[DFT (PBEsol)] Fe7Co3PdNi3 in P4mm: net spin moment = 1.82 μ_B/atom
[hybrid DFT (HSE06)] Pd3Ti3Si2Ge in P-6, no. 174: density of states within about 0.2 eV of the Fermi energy = 0.272 states/eV per atom
[DFT-LDA] Zr2Pt2O in P4/mmm, no. 123: K0 = 214 GPa
[DFT (r2SCAN)] Mn4N in Pm-3m (remark: doubtful): mL (most magnetic element) = 0.002 Bohr magnetons
[DFT-LDA] HfMnF6 in Fm-3m, no. 225, up-up-down-down magnetic structure: calculated bandgap = 2.10 eV
[GFN1-xTB (tight binding)] W7Ta in P4/mmm, no. 123: volume = 16.6 Å³/atom
[AM05] VWCd2N4 in P-6m2, no. 187: density of states within about 0.2 eV of the Fermi energy = 0.351 states/eV per atom, spin polarization near the Fermi level = -35.52 %, maximum local spin moment = 0.302 Bohr magnetons
[DFT (r2SCAN)] ordered Hg0.75Zn0.25S0.5Te0.5 in P3m1, no. 156, -2.4% biaxial strain parallel to (0001): energy relative to the unstrained structure = 9.211 meV per atom, mean biaxial stress (tension positive) = -2.136 GPa
[DFT (r2SCAN)] ZnNiCoZr in F222, no. 22, -1.5% biaxial strain parallel to (110): longest Co bond length in the first coordination shell = 2.604 Å, εzz (z normal to the (110) plane) = 1.970 %
[r2SCAN+SOC] SnZn6SiNF in F-43m, no. 216: calculated bandgap = 0.00 eV
[SevenNet-l3i5 (machine-learned potential)] Cu2PtY3Mg3 in P-62m, no. 189, at a pressure of 4 GPa (remark: doubtful: it relaxed to a cell whose proportions differ from the given one's by over 8%): volume = 20.4 Å³/atom
[hybrid DFT (HSE06)] 4H-zinc sulphide in P63mc, no. 186, +0.5% biaxial strain parallel to (11-20): volume = 20.1 Å³/atom; vs experiment: unstrained ZnS (4-layer polytype, P63mc): volume = 19.81 Å³/atom (diffraction)
[DFT (r2SCAN)] V2WTiC4 in C2/m, no. 12: density of states within about 0.2 eV of the Fermi energy = 0.431 states/eV per atom, isotropic shear modulus μ (Hill approximation) = 226.8 GPa, E_VRH = 550.6 GPa, Hill-averaged Poisson ratio = 0.214, longitudinal wave velocity of the polycrystalline aggregate = 8.671 km/s, vt (polycrystal) = 5.231 km/s
[mBJ] Li8TeSe3O16 in P2, no. 3: onset energy of strong light absorption (abs. coeff. 10/μm) = 4.869 eV, reflectance at 589 nm = 7.092 %, real part of the complex refractive index at 589 nm = 1.726, k (589 nm) = 0.000, real part of the complex refractive index at 193 nm = 1.664, k (193 nm) = 0.264
[DFT (PBEsol)] AuGe4BiSb4 in P2, no. 3, at a pressure of 3 GPa: volume = 23.1 Å³/atom
[v2-sregTM] FeRuNaP2 in C2, no. 5: density of states within about 0.4 eV of the Fermi energy = 0.520 states/eV per atom
[PET-OMAD-S (machine-learned potential)] ZnGeN2 in R3m: elastic constant C44 = 68.43 GPa, Hill-averaged Poisson ratio = 0.288, longitudinal wave velocity of the polycrystalline aggregate = 6.618 km/s, vt (polycrystal) = 3.614 km/s, elastic Debye temperature θD = 531.6 K
[PET-OMat-S (machine-learned potential)] FeCr5 in Cmmm, no. 65: isotropic shear modulus μ (Hill approximation) = 105.1 GPa, E_VRH = 265.1 GPa, Hill-averaged Poisson ratio = 0.261, longitudinal wave velocity of the polycrystalline aggregate = 6.533 km/s, vt (polycrystal) = 3.715 km/s, elastic Debye temperature θD = 545.0 K
[DFT (PBEsol)] ordered Ga0.25Al0.75P in Amm2, no. 38: directionally averaged hole effective mass (harmonic mean) = 0.301 mₑ
[DFT (PBEsol)] Zn6S3SeTe2 in Cm, no. 8: volume = 22.5 Å³/atom
[DFT (r2SCAN)] AlIr3 in I4/mcm, no. 140, at a pressure of 15 GPa: a = 5.169 Å, unit-cell parameter c = 8.067 Å, crystallographic density Dx = 18.60 g/cm3, average distance from each atom to its closest neighbor = 2.500 Å, shortest center-to-vertex distance in the Al coordination polyhedron = 2.471 Å, longest Al bond length in the first coordination shell = 2.585 Å
[PBEsol+SOC] Al4CoNi in P3m1, no. 156: net spin moment = 0.10 μ_B/atom
[mTASK] anosovite-type tantalum(V) nitride, -1.5% uniaxial deformation along [001]: calculated bandgap = 1.96 eV
[hybrid DFT (HSE06)] Ni6Pt2Fe6PdCo in Cm, no. 8: density of states within about 0.4 eV of the Fermi energy = 0.335 states/eV per atom, spin polarization near the Fermi level = -41.19 %, maximum local spin moment = 3.346 Bohr magnetons
[hybrid DFT (HSE06)] CdBa2As2 in Ibam, no. 72: calculated bandgap = 1.32 eV
[DFT (PBEsol)] TcCsF6 in R-3m, no. 166, -3% biaxial strain parallel to (0001): calculated bandgap = 0.00 eV
[hybrid DFT (HSE06)] Al2Bi2BaO7 in R32, no. 155, -3% uniaxial deformation along [0001]: a = 5.553 Å, unit-cell parameter c = 23.53 Å, crystallographic density Dx = 5.717 g/cm3, average distance from each atom to its closest neighbor = 1.884 Å, shortest center-to-vertex distance in the Al coordination polyhedron = 1.726 Å, longest Al bond length in the first coordination shell = 1.764 Å
[DFT (PBEsol)] AsAl3N3Sb in Cm, no. 8: heat of formation = -0.64 eV/atom
[DFT (r2SCAN)] CoIr9Ru2 in P4/mmm, no. 123, at a pressure of 4.5 GPa: a = 3.807 Å, unit-cell parameter c = 11.40 Å, crystallographic density Dx = 20.00 g/cm3, average distance from each atom to its closest neighbor = 2.677 Å, shortest center-to-vertex distance in the Co coordination polyhedron = 2.676 Å, longest Co bond length in the first coordination shell = 2.692 Å
[DFT (r2SCAN)] Cu2Mo in I4/mmm, no. 139: elastic constant C13 = 173.8 GPa, elastic constant C33 = 227.3 GPa, elastic constant C44 = 122.6 GPa, Hill-averaged Poisson ratio = 0.346, longitudinal wave velocity of the polycrystalline aggregate = 5.497 km/s, vt (polycrystal) = 2.668 km/s
[hybrid DFT (HSE06)] Rb3SF in Pm-3m: heat of formation = -1.67 eV/atom
[DFT (PBEsol)] TaAl2C2 in Immm, no. 71: elastic Debye temperature θD = 483.2 K